Calculations on tetragonal PbHgS2 (P4/mmm, No. 123) with vdW-DF2 (remark: without LO-TO splitting) yield a highest zone-center phonon frequency of 157 cm⁻¹. Measurements on unstrained CrLaGe3 (P63/mmc) find a = 6.2, c = 5.766 Å (single crystal, 295 K, single-crystal X-ray diffraction). With PBE, we obtain for hexagonal CrLaGe3 (P63/mmc, No. 194) (-1.5% biaxial strain in the (11-20) plane) a lattice constant a of 6.153 Å, a lattice constant c of 5.672 Å, a density of 7.218 g/cm³, a mean distance to the nearest neighbour of 2.609 Å, a shortest distance from Ge to its first shell of neighbours of 2.479 Å and a longest distance from Ge to its first shell of neighbours of 2.657 Å.